DFT results

formula & symmetry & system & functional & remark & formation energy per atom [eV/atom] & lab value \\
\hline
Cd3SeTe2 & P63mc, #186 & - & PBEsol & - & -0.42 & - \\
Cr4Sn2CN & P-3m1, #164 & - & PBEsol & - & -0.14 & - \\
ordered Hg0.5Zn0.5Se & P3m1, #156 & - & LDA & - & -0.41 & - \\
cobalt boride Co4B3 & C2/c, #15 & - & PBE & doubtful: it includes the strain energy of another functional's geometry & -0.26 & - \\
ordered InSe0.75S0.25 & P3m1, #156 & - & PBE+D3(BJ) & - & -0.51 & - \\
samarium cobalt gallium sulfide Sm3CoGaS7 & P63, #173 & - & PBE & - & -1.76 & - \\
LiGa intermetallic & Fd-3m, #227 & - & PBEsol & - & -0.34 & formation enthalpy -69 kJ/mol (by direct reaction calorimetry) \\
cubic germanium monotelluride & Fm-3m, #225 & - & PBEsol & - & -0.09 & GeTe (R3m): formation enthalpy -7.8 kcal/mol (298 K) \\
MnP-type palladium monosilicide & Pnma, #62 & - & PBEsol & - & -0.61 & formation enthalpy -57.8 kJ/mol \\
ordered Hg0.5Zn0.5O & P3m1, #156 & - & vdW-DF-C09 & - & -0.97 & - \\
yttrium scandium gallium nitride Y2ScGaN4 & R3m, #160 & - & PBE & doubtful: it includes the strain energy of another functional's geometry & -1.26 & - \\
In3GaSe3S & P3m1, #156 & - & PBE+D3(BJ) & - & -0.51 & - \\
gold copper indium antimonide Au2Cu2InSb & I4mm, #107 & - & r2SCAN & - & -0.09 & - \\
thallium manganese oxide Tl2Mn3O7 & P-1, #2 & - & PBE+U & - & -1.65 & - \\
Mg4SnSiO8 & F-43m, #216 & - & SCAN & - & -2.80 & - \\
niobium zirconium titanium oxide NbZr2TiO8 & I-4, #82 & - & SevenNet-0 (machine-learned potential) & - & -3.02 & - \\
manganese nickel phosphide MnNiP & P-62m, #189 & - & r2SCAN & doubtful: it includes the strain energy of another functional's geometry & -0.62 & - \\
PbSi3C2Ge2 & P3m1, #156 & - & r2SCAN+rVV10 & doubtful: it includes the strain energy of another functional's geometry & 0.23 & - \\
Ni2PdSn & Fm-3m & - & PBEsol & - & -0.26 & - \\
klockmannite copper monoselenide & P63/mmc, #194 & - & r2SCAN & - & -0.19 & formation enthalpy -39.5 kJ/mol, or -0.205 eV/atom (α, 298.15 K, direct synthesis calorimetry) \\
indium gallium aluminum oxide InGaAl2O6 & R3, #146 & - & SCAN & doubtful: it includes the strain energy of another functional's geometry & -2.65 & - \\
CaHCl & P63/mmc & - & PBEsol & - & -1.51 & CaHCl (P4/nmm): formation enthalpy -504.2 kJ/mol (at 298 K) \\
molybdenum hafnium carbide MoHfC2 & P-3m1, #164 & - & PBEsol & - & -0.15 & - \\
AgCrSe2 (silver chromium diselenide) & R-3m, #166 & - & LDA & doubtful: it includes the strain energy of another functional's geometry & -0.11 & - \\
Na2YTe2F & Cmmm & - & PW91 & - & -1.70 & - \\
BaPbO3 & Imma & started as Imma & r2SCAN & doubtful: it includes the strain energy of another functional's geometry & -1.96 & - \\
MgCdS2 & I-42d & - & PET-OMAD-S+D3(BJ) (machine-learned potential) & - & -1.08 & - \\
indium gold antimonide In2AuSb & F-43m, #216 & - & PBEsol & - & 0.06 & - \\
Cd2Au2O5 & P-3m1 & - & LDA & doubtful: it includes the strain energy of another functional's geometry & -0.48 & - \\
Pb2ZrTiO6 (lead zirconate titanate 50/50) & Pmm2, #25 & - & BLYP & doubtful: it relaxed to a cell whose proportions differ from the given one's by over 8% & -2.66 & - \\
MnCoBi & Pnma & - & PW91 & doubtful: it includes the strain energy of another functional's geometry & 0.34 & - \\
holmium cobalt zinc silicide Ho2Co3Zn12Si2 & R-3m, #166 & - & PBE & - & -0.25 & - \\